Within HSE12, SnZnKCs (space group Amm2, orthorhombic) is found to have a calculated widest band gap in the vicinity of the Fermi level of 0.929 eV and a calculated E_gap (HOMO-LUMO) of 0.929 eV.

Within DFT-HSE06, RuScSr₂O₆ (space group C2/m, monoclinic) (remark: not the ground state) is found to have a calculated widest band gap in the vicinity of the Fermi level of 1.928 eV, a calculated E_gap (HOMO-LUMO) of 1.928 eV and a maximum local spin moment of 2.147 Bohr magnetons. In experiments on RuScSr2O6 (P21/c), the ordered moment is 1.97 μB (for Ru, 3 K, neutron powder diffraction).

Germanium at the aluminum position (4-fold site) in θ-Al₂O₃ (1 in 24) was studied in GW (G0W0 from HSE06), where its calculated widest band gap in the vicinity of the Fermi level equals 3.791 eV and its calculated E_gap (HOMO-LUMO) equals 2.812 eV. In the lab, undoped Al2O3 (θ, C2/m) shows a band gap of 7.4 eV.

Within DD-RSH-CAM, sulfur at the selenium position in YSeF (space group Pnma, orthorhombic) (1 in 8) is found to have a calculated widest band gap in the vicinity of the Fermi level of 3.956 eV and a calculated E_gap (HOMO-LUMO) of 3.956 eV.